cubic antiperovskite Ca3GeO in Pm-3m
functional: HSE
theoretical band gap: 0.48 eV
lab value: Ca3GeO (Imma): band gap 0.8 eV (powder, diffuse reflectance)

RbClO2 in Cmcm
functional: DD-r²SCANH with spin-orbit coupling
theoretical band gap: 6.81 eV

In2GaS3 in Cm
functional: HSE
theoretical band gap: 2.32 eV

LuRu3B2 in P6/mmm
functional: GGA-PBEsol
theoretical band gap: 0.00 eV
lab value: band gap 0 eV (a metal, no gap)

YAcCF2 in P3m1
functional: r²SCAN+rVV10
theoretical band gap: 1.31 eV

KAlTe2 in C2/c
functional: DD-RSH-CAM with spin-orbit coupling
theoretical band gap: 3.39 eV

CsYZnTe3 in Cmcm
functional: HSE
theoretical band gap: 2.11 eV

orthorhombic bismuth metasilicate in Cmc21
functional: G0W0 with spin-orbit coupling
theoretical band gap: 4.19 eV

SnPO3F (tin(II) monofluorophosphate) in R3
functional: HSE
theoretical band gap: 5.27 eV

LiSbS2 in C2/c
functional: HSE
theoretical band gap: 0.92 eV

Pb2Re(CN)5 in Imm2
functional: HSE
theoretical band gap: 1.59 eV

(HF)4(NO2F) in P1
functional: HSE
theoretical band gap: 6.75 eV

Rh3Pb4Sn3 in Im-3m
functional: r²SCAN
theoretical band gap: 0.00 eV

CaCrN2 in I-42d
functional: r²SCAN
theoretical band gap: 0.00 eV

Ba3AgAuO5 in C2/c
functional: HSE
theoretical band gap: 2.31 eV

Lu2TeS2 in Immm
functional: HSE
theoretical band gap: 2.47 eV

Cs3BiBr6 (cesium hexabromobismuthate(III)) in P42/m
functional: HSE
theoretical band gap: 4.23 eV

Ge2ClF3 in C2221
functional: HSE
theoretical band gap: 4.53 eV

Na2Zn5Sc2S9 in P3m1
functional: r²SCAN
theoretical band gap: 1.93 eV

ordered Mg0.75Zn0.25Te in I-42m
functional: HSE
theoretical band gap: 2.94 eV

Si3P2 in Imma
functional: DD-r²SCANH
theoretical band gap: 1.60 eV

HfTi2 in P6/mmm
functional: GGA-PBEsol
theoretical band gap: 0.00 eV

CsGeTaS5 in P1
functional: HSE
theoretical band gap: 2.14 eV
lab value: CsGeTaS5 (triclinic): band gap 1.99 eV

CdCl2 (cadmium chloride) in R-3m
functional: r²SCAN+rVV10
theoretical band gap: 4.11 eV
lab value: band gap 6.4 eV (single crystal, near-normal-incidence reflectance)